First-principles data

alpha-LaB3O6 by DFT-r2SCAN => formation energy from the elements -2.98 eV/atom
vacancy-ordered double perovskite Cs2PtBr6, gap: HSE06, wavelength: 589, thickness: 500 by r2SCAN+rVV10 with independent particles and HSE06's gap, at long wavelengths => index of refraction n(λ → ∞) at the independent-particle level 2.08, zero-frequency birefringence at the independent-particle level 0.000; vs experimental value: refractive index 1.972 (powder, at 589 nm, grain immersion in white light)
Ag2MgCl4 (space group Cmmm) by DFT-r2SCAN => formation energy from the elements -1.28 eV/atom
rock-salt CoO (space group Fm-3m) by r2SCAN+U => maximum spin polarization of the current over all directions 0.0 %, largest altermagnetic band splitting 0.00 eV, mean altermagnetic spin-splitting energy ⟨ΔE⟩ 0.000 eV
Ta5ReRu2Os2 (space group R-3m), NSP calculation by DFT-PBE => volume 16.2 Å^3/atom
NaCuSnSe2 (space group P3m1) by DFT-HSE06 => magnetic moment per atom 0.00 Bohr magnetons per atom
MoCl3 (space group P63/mcm), transition: Néel by r2SCAN+U+rVV10 fit to orders, mean field => mean-field Néel temperature T_N from energy mapping 705 K
SrAg2MnV2O8 (space group C2/c) by PBEsol+DMFT at 600 K, paramagnetic => largest DMFT instantaneous local moment m_inst along the spin quantisation axis 4.79 Bohr magnetons, largest screened local moment along one axis from paramagnetic DMFT 4.8 Bohr magnetons, Eg (DMFT, paramagnetic) 1.9 eV
KTlCuFeS3 (space group P2/c) by DFT-r2SCAN => calculated energy band gap 0.38 eV
Li3WO3F3 (space group C2/m) by r2SCAN+rVV10 => magnetic moment per atom 0.00 Bohr magnetons per atom
LaBO3 (space group Pnma) by DFT-HSE06 => calculated minimum direct energy gap 6.72 eV, mass density 5.31 g/cm^3, decomposition energy ΔEd (compound minus competing phases) -73 meV atom⁻¹; vs experimental value: LaBO3 (high-temperature monoclinic, P21/m): density 5.12 g/cm³ (X-ray density)
pyrochlore Lu2Ge2O7 (space group Fd-3m) by DFT-PBEsol => volume 10.8 Å^3/atom; vs experimental value: Lu2Ge2O7 (P41212): volume 12.43 Å³/atom (diffraction)